With HSE06@PBE, we obtain for LaP3O8 (Cm) a theoretical Eg^dir of 6.996 eV. Calculations on TiMo2ReS8 (Imm2) (+0.5% uniaxial strain along [100]) with PBE+D3(BJ) yield an average volume per atom of 17.3 Å^3/atom. With PET-OMat-S+D3(BJ) (machine-learned potential), we obtain for Ta3SbO10 (Pm) (+2.25% uniaxial strain along [010]) an average volume per atom of 14.3 Å^3/atom. Calculations on KInBr2 (P-3m1) with LAK yield a conduction-band effective mass of 0.42 m₀. With SCAN, we obtain for an isolated sheet of In2SeS (remark: doubtful) a VBM depth below vacuum of 6.51 eV. With SCAN, we obtain for NiAgCu2 (P-3m1) (remark: doubtful) a magnetic moment of 0.09 μB/atom. With DFT (PBEsol), we obtain for In5Sn (C2/m) (+1.5% biaxial strain in the (010) plane) a theoretical VBM–CBM gap of 0.00 eV. Calculations on FeRh6B3 (Cm) with DFT (PBE) yield an E_f of -0.26 eV/atom. Calculations on MgCdSn2O4 (Pm) with rev-vdW-DF2 yield a theoretical Eg^dir of 1.240 eV. With DFT (PBEsol), we obtain for CsNbO3 (cesium metaniobate) (Amm2) an average volume per atom of 17.0 Å^3/atom. Measurements on CsNbO3 (P21/c) find a volume of 18.67 Å³/atom (diffraction). Calculations on SnGeSi2O8 (P3) (at 8 GPa) with DFT (PBE) yield a conduction-band effective mass of 0.49 m₀. With WC, we obtain for KScCd2F8 (Cm) an E_f of -2.81 eV/atom. Calculations on W4SSe7 (Pm) (+3.6% shear strain between [010] and [001]) with GW (G0W0 from PBE) yield a theoretical Eg^dir of 1.444 eV. With r2SCAN meta-GGA, we obtain for Fe2CoNi5 (Pmmm) (remark: doubtful: it includes the strain energy of another functional's geometry) an E_f of -0.12 eV/atom. With GFN1-xTB (tight binding), we obtain for hexagonal diamond elemental silicon (+1.6% uniaxial strain along [0001]) a conduction-band effective mass of 0.55 m₀. As measured, unstrained Si (phase not stated) has an electron mass of 0.19 m_e (light electrons (smaller of two masses)). Calculations on beta-NaFeO2-type zinc germanium dinitride (+4.5% biaxial strain in the (001) plane) with PBE+D3+U yield an average volume per atom of 11.9 Å^3/atom. Experimentally, unstrained ZnGeN2 (Pna21) has a volume of 11.40 Å³/atom (diffraction). With DFT (PBEsol), we obtain for Ba2Bi2O5 (P21/c) a theoretical Eg^dir of 1.983 eV. Calculations on Ba3ZrTi2O9 (P4/mmm) (+4.5% shear strain between [110] and [001]) with MACE-MPA-0 (machine-learned potential) (remark: doubtful: the cells may differ in a second way, such as a distortion that only some of them made, so their differences needn't come from the stated change) yield a total energy per atom referenced to zero strain of -3.451 meV atom⁻¹. With DFT-LDA, we obtain for NaFeSn2O6 (C2/c) (spins ferromagnetic) a largest on-site spin moment of 3.907 μB. Calculations on an isolated sheet of TaMoSe4 (+3% uniaxial strain in its plane, at right angles to a shortest lattice vector, other dimensions held) with DFT (PBE) yield an average DOS within approximately ±0.2 eV of the Fermi level of 0.538 states/eV per atom, a total energy per atom referenced to zero strain of 9.098 meV atom⁻¹ and a uniaxial membrane stress (negative in compression) of 2.784 N/m. With PBE+U, we obtain for SrNiGe2O6 (C2/c) a largest on-site spin moment of 1.810 μB. Calculations on In2GaAlO6 (P-6m2) (+3.6% biaxial strain in the (0001) plane) with GW (G0W0 from PBE) yield a theoretical VBM–CBM gap of 2.97 eV. Calculations on WSSe (P3m1) with PBE+D3(BJ) yield a length of lattice vector a of 3.215 Å, a unit-cell parameter c of 24.93 Å, a density ρ of 8.780 g cm⁻³ and an average distance from each atom to its closest neighbor of 2.461 Å. Calculations on SnGeO4 (P2_1/c) with DFT (PBE) (remark: doubtful) yield a static dielectric constant κ of 16.1. Calculations on AuCu2 (P-3m1) with DFT-LDA yield a total density of states (TDOS) at EF of 0.296 states/eV per atom and a mean carrier speed at the Fermi energy of 10.43 10⁵ m/s. With DFT (PBE), we obtain for AgCu4As3S4 (Pm) a min. Ag–1NN distance of 2.445 Å and a largest Ag–ligand distance in the first coordination shell of 2.774 Å. Calculations on Ta4C3N (Fmm2) with DFT (PBE) yield a theoretical VBM–CBM gap of 0.00 eV. With DFT (PBEsol), we obtain for GeSi2C2Sn (Imm2) an average DOS within approximately ±0.2 eV of the Fermi level of 0.257 states/eV per atom. Calculations on SnReSe4 (P3m1) (at 0.5 GPa) with DFT-LDA yield an average DOS within approximately ±0.2 eV of the Fermi level of 0.574 states/eV per atom, a near-EF spin polarization of 33.45 % and a largest on-site spin moment of 0.646 μB. With SevenNet-l3i5 (machine-learned potential), we obtain for Ni7Au (P4/mmm) (-4.5% biaxial strain in the (001) plane, other dimensions held) a total energy per atom referenced to zero strain of 71.27 meV atom⁻¹ and an average in-plane stress (tensile positive) of -24.24 GPa. Calculations on CaCu5-type lanthanum pentanickel (+3% biaxial strain in the (11-20) plane) with DFT (PBEsol) yield a magnetic moment of 0.22 μB/atom. Calculations on BiInS3 (R3c) with PET-OMAD-S (machine-learned potential) (remark: without LO-TO splitting) yield a maximum zone-center phonon frequency (no LO-TO splitting) of 302 cm^-1.